Simulation summary

Crystal, Space group, Case, measured, Method, Remark, Result
AuCoNbY, Amm2, [001] axis strained uniaxially by -1.5%, -, r2SCAN meta-GGA, -, "density of states within about 0.2 eV of the Fermi level 0.472 states/eV per atom; mean Fermi velocity 3.789 10⁵ m/s; energy relative to the unstrained cell 0.684 meV/atom; uniaxial stress, positive in tension -0.609 GPa"
InGa2P3, I-4m2, -1.2% uniaxial strain along [100], -, DFT (PBEsol), doubtful, static dielectric constant 13.3
AgLi₄Cl₅, R-3m, "+2% strain along [11-20], no Poisson relaxation", -, DFT-LDA, -, electron effective mass 0.61 electron masses
FeIrMn₆N₂, Fm-3m, "+2.4% biaxial strain in (001), no Poisson relaxation", -, DFT (PBE), doubtful, "density of states within about 0.2 eV of the Fermi level 0.984 states/eV per atom; spin polarisation near the Fermi level 15.13 %; largest spin moment on one atom 2.589 μB; energy relative to the unstrained cell -59.35 meV/atom; mean in-plane stress, positive in tension 1.022 GPa"
Pb8S2Se3Te3, Pm, -, -, DFT (PBEsol), -, formation energy -0.37 eV per atom
Hg₄S₃Se, P3m1, -, -, PET-MAD-S 1.6 (machine-learned potential), -, elastic constant C44 10.80 GPa; Poisson's ratio (Hill average) 0.384; longitudinal speed of sound in a polycrystal 3.028 km/s; transverse speed of sound in a polycrystal 1.312 km/s; elastic Debye temperature 147.1 K
V₄Li₅O₈, F-43m, -, -, PW91, not the ground state, calculated band gap 0.00 eV
AlIn₂P₂As, Cm, [010] axis strained uniaxially by -1%, -, PBE0, -, calculated smallest direct gap 2.448 eV
Ba2SnTiO6, Amm2, -, -, DFT (PBEsol), -, volume 13.5 Å³ per atom
Ag₃InO₂, Cmce, -1.5% (100) biaxial strain, -, DFT (PBEsol), -, density of states within about 0.4 eV of the Fermi level 0.112 states/eV per atom
Co₂Fe₂Mn, Fmmm, -3% (001) biaxial strain, -, DFT (PBEsol), -, magnetic moment 1.72 μB per atom
MoZrC₂, R-3m, -, -, RPBE, doubtful: it includes the strain energy of another functional's geometry, formation energy -0.48 eV per atom
Mo₂W₂S₇Se, Cm, [001] axis strained uniaxially by -1%, -, MACE-MPA-0+D3(BJ) (machine-learned potential), -, volume 18.1 Å³ per atom
orthorhombic perovskite NbKO₃, -, [100] axis strained uniaxially by -2%, unstrained NbKO3 (Amm2): volume = 12.94 Å³/atom (diffraction), DFT-LDA, -, volume 12.4 Å³ per atom
MgZnO2, P3m1, P3m1 order with 17% unlike pairs, "MgZnO2 (alloy, P63mc): band gap = 4.5 eV (film)", r2SCANh+D4, -, calculated band gap 2.74 eV
L12 TiPt3, Pm-3m, -, -, WC, doubtful, density of states within about 0.2 eV of the Fermi level 0.369 states/eV per atom